Computed values

At the PBE+D3 level, a sheet of In3Ga5Se8 in Cm (2 layers) (remark: doubtful) shows an ionization potential of 5.45 eV. According to PBEsol, the (100) facet of tetragonal dinickel boride in No. 140 (5.0 Å film) has a work function of 4.24 eV. According to PBEsol, the (010) facet of orthorhombic Pt<sub>2</sub>In<sub>3</sub>Al in No. 65 (6.3 Å film) has a work function of 4.53 eV. At the PBE+rVV10L level, the (11-20) facet of rhombohedral ZrSiC<sub>2</sub> in No. 160 (9.9 Å film) (remark: doubtful: it includes the strain energy of another functional's geometry) shows a surface energy of 1.36 J/m². According to r²SCAN, a (100) thin film of PdAg<sub>3</sub> (about 10 Å thick, with Cd for the outermost Pd) has a density of states within about 0.2 eV of the Fermi level of 0.334 states/eV per atom. At the PBEsol level, the (001) facet of alpha-zirconium monosilicide (10.6 Å film) shows a density of states within about 0.2 eV of the Fermi level of 0.692 states/eV per atom. According to LDA, F substituting for O in AlOCl in Pmmn (1 in 8) has a net spin moment of the cell of 1 μB and a largest spin moment on one atom of 0.250 μB. According to PBE+D3(BJ), orthorhombic lead(II) oxide in No. 31 has a volume of 19.0 Å³ per atom. In the lab, PbO (P4/nmm) shows a volume of 19.83 Å³/atom (295 K, diffraction). At the PBEsol level, a gallium atom occupying an aluminum lattice site (site 2 of 2) in monoclinic In<sub>3</sub>Al<sub>2</sub>NAs<sub>4</sub> in No. 8 (1 in 6) shows a calculated gap between filled and empty levels of 0.000 eV. According to LDA, the (11-20) surface of TaNbN2 in P-6m2 (8.9 Å film) has a density of states within about 0.2 eV of the Fermi level of 0.547 states/eV per atom. According to PBEsol, I substituting for Se (site 1 of 2) in LiGaSe2 in Pna21 (1 in 16) has a lattice constant a of 7.059 Å, a lattice constant b of 8.277 Å, a lattice constant c of 6.606 Å, a mean distance from the doped site to its 4 nearest neighbours of 2.804 Å and a change in volume per atom of 2.957 %. At the LDA level, the (100) facet of tetragonal CaBe<sub>2</sub>Ge<sub>2</sub> in No. 129 (12.1 Å film) shows a work function of 4.11 eV. At the PBEsol level, the (11-20) facet of hexagonal tungsten mononitride in No. 187 (8.5 Å film) shows a work function of 4.56 eV. As measured, WN (phase not stated) has a work function of 5 eV. At the r²SCAN level, a neutral sulfur-on-phosphorus antisite in tetragonal KLi<sub>2</sub>PS<sub>4</sub> in No. 121 (32-atom cell) shows a net spin moment of the cell of 0.998 μB and a largest spin moment on one atom of 0.123 μB. According to r²SCAN, Ir substituting for Ni in CoNiSi4 in R-3m (1 in 4) (remark: doubtful: it includes the strain energy of another functional's geometry) has a substitution energy of -0.14 eV. According to PBE, a neutral vacancy on the gallium sublattice in trigonal ScGaAlN<sub>3</sub> in No. 156 (24-atom cell) (remark: doubtful: the moment doesn't fit the electron count, so bands are partly filled on this k-mesh) has a net spin moment of the cell of 1.739 μB and a largest spin moment on one atom of 0.192 μB.